Computed values

orthorhombic W3Lu2O12 (Pba2) by r2SCANh => volume 16 Å³/atom
CsCu2VTe4 (C2) by r2SCAN+rVV10 => volume 30 Å³/atom
cubic Mg3Li12Si4 (I-43d) by r²SCAN => volume 16 Å³/atom; vs measured: volume 16.06 Å³/atom (diffraction)
Lu2MgAu2Se5 (P3m1) by HSEsol => volume 28 Å³/atom
orthorhombic Ru3Sr7O13 (Pbam) by r²SCAN => volume 14 Å³/atom
rhombohedral BiTeF (R-3m) by r²SCAN => volume 27 Å³/atom
orthorhombic InTi3O (Cmcm) by r²SCAN => volume 15 Å³/atom
Cu2CdSiS4 (Pc) by HSE => volume 20 Å³/atom; vs measured: Cu2CdSiS4 (Pmn21): volume 19.24 Å³/atom (diffraction)
cubic NF3 (P213) by rev-vdW-DF2 => volume 15 Å³/atom
monoclinic V2CdMg2O8 (P21/c) by r²SCAN => volume 14 Å³/atom
chalcopyrite GaLiTe2 (I-42d) by r2SCAN+rVV10 => volume 29 Å³/atom
orthorhombic Nb2Ge (Fddd) by r²SCAN => volume 17 Å³/atom
orthorhombic AlSb (Pbam) by r2SCAN+rVV10 => volume 30 Å³/atom; vs measured: AlSb (F-43m): volume 28.86 Å³/atom (diffraction)
tetragonal Ag4Pd4Sm (I4/mmm) by r²SCAN => volume 17 Å³/atom
rhombohedral Au3Fe4CuO8 (R-3m) by r2SCAN+U => volume 12 Å³/atom
hexagonal BeS (P63mc) by r²SCAN => volume 14 Å³/atom